First-principles data

Calculations on intermetallic Y3Ni3Ga8(51-2) surface in Cm, #8 (treated as non-magnetic) with PBEsol yield a γ_surf of 1.26 J/m².
With r2SCAN, we obtain for strontium aluminum oxide (Sr3Al2O6) in I4/mmm, #139 a shear modulus of 76 GPa and a Young's modulus E of 191 GPa.
With r2SCAN, we obtain for NiAs-type CrSe in P63/mmc, #194 a cell volume per atom of 19.2 Å3/atom. In experiments on CrSe (P63/mmc), the volume is 17.97 Å³/atom (diffraction).
Calculations on bismuth manganese scandium oxide (Bi2MnScO6) in C2/c, #15 with HSE06 yield a cell volume per atom of 13.1 Å3/atom.
With r2SCAN, we obtain for intermetallic SrPd2Bi2(11-2) surface in P21/m, #11 a γ_surf of 0.65 J/m².
With HSE06, we obtain for magnesium chromium vanadium oxide (MgCrVO4) in Imma, #74 a magnetization M of 0.14 μ_B/atom.
Calculations on intermetallic NdCo2Ga5 in Immm, #71 with r2SCAN+DMFT at 600 K with a fixed double counting, paramagnetic (remark: 4f levels left out; 4f moments left out) yield a DMFT gap in the paramagnetic phase of 0.0 eV, a correlation-induced mass enhancement calculated with DMFT of 1.23, a max. local √⟨m_z²⟩ (DMFT) of 1.36 μB and a maximum persistent local magnetic moment along one axis in the paramagnetic state (DMFT) of 0.11 μB.
Calculations on magnesium beryllium telluride (MgBeTe2) in Pna21, #33 with derived from r2SCAN and from diffusion Monte Carlo on cohesion (with LDA's fixed nodes) yield an E_coh/V (DMC) of 0.115 eV/Å³.
Calculations on sodium platinum selenide (Na2PtSe2) in Cmc21, #36 with a photovoltaic cell's simulation (drift-diffusion, with HSE06's gap and AMSET on r2SCAN's bands) yield a monochromatic cell efficiency η at 405 nm of 38.3 %, a fill factor under 405 nm laser illumination of 86 %, an Isc per watt of incident laser power at 405 nm of 326 mA/W and an open-circuit voltage (VOC) at a laser wavelength of 405 nm of 1.36 V.
With r2SCAN, we obtain for intermetallic Ni3Zn22 in C2/m, #12 a shear modulus of 59 GPa and a Young's modulus E of 151 GPa.
Calculations on lithium phosphide (Li3P11) in R3, #146 with r2SCAN+rVV10 yield a ΔEf of -0.21 eV per atom.
Calculations on intermetallic CoOs3 in P-6m2, #187 (double counting: fixed, kelvin: 600) with r2SCAN+DMFT at 600 K with a fixed double counting, paramagnetic yield a DMFT gap in the paramagnetic phase of 0.0 eV.
Calculations on copper iron oxide (CuFeO3) in R-3, #148 with r2SCAN+U+rVV10 yield a shear modulus of 92 GPa and a Young's modulus E of 242 GPa.
With r2SCAN+rVV10, we obtain for barium magnesium selenide (BaMg2Se3) in Immm, #71 a cell volume per atom of 26.1 Å3/atom.
Calculations on CaAsP2 in P-1, #2 with the RPA on formation and cohesion (on r2SCAN's orbitals) (remark: from grey As) yield an energy of formation from the elements within the RPA of -0.67 eV per atom.
With r2SCAN, we obtain for normal spinel Ga2CoO4 a shear modulus of 80 GPa and a Young's modulus E of 212 GPa.